First-principles data

crystal & symmetry & system & functional & magnetic moment per atom [μB per atom] & observed \\
\hline
paramontroseite VO2 & Pnma & -1% biaxial strain in the (001) plane & optPBE-vdW & 0.33 & - \\
L12 Fe3Pt & Pm-3m & +2.4% biaxial strain in the (110) plane, other dimensions held & LDA & 2.12 & unstrained Fe0.75Pt0.25 (Pm-3m): saturation moment per atom = 2.15 μB \\
monoclinic CaCuF$_4$ & P2$_1$/c, #14 & - & HSE06 & 0.17 & - \\
tetragonal TiRhNi$_2$ & I4/mmm, #139 & pressurized to 4.5 GPa & TPSS & 0.21 & - \\
L10 NiFe & P4/mmm, #123 & +0.5% equibiaxial strain in (110) & LDA+SOC & 1.58 & unstrained NiFe (alloy, Fm-3m): saturation moment per atom = 1.64 μB (magnetic induction) \\
tetragonal Sr$_2$TiRuO$_6$ & I4/m, #87 & - & TM & 0.20 & - \\
Heusler MnCo$_2$Ge & - & -4.5% equibiaxial strain in (001) & HSE06 & 1.33 & unstrained MnCo2Ge (Fm-3m): saturation moment per atom = 1.232 μB \\
L21 CrCo$_2$Al & - & +2% equibiaxial strain in (001) & LDA & 0.75 & unstrained CrCo2Al (Fm-3m): saturation moment per atom = 0.388 μB (ground state) \\
Cu2AlGa3O8 & R-3m & - & AM05+SOC & 0.14 & - \\
tetragonal MnNi$_5$Sn$_2$N$_2$ & I4/mmm, #139 & - & PBEsol & 0.26 & - \\
orthorhombic Co$_4$Pt & Immm, #71 & - & LDA & 1.40 & - \\
CdI2-type VI2 & P-3m1 & +1.5% uniaxial strain along [1-100] & r2SCAN+rVV10 & 1.00 & - \\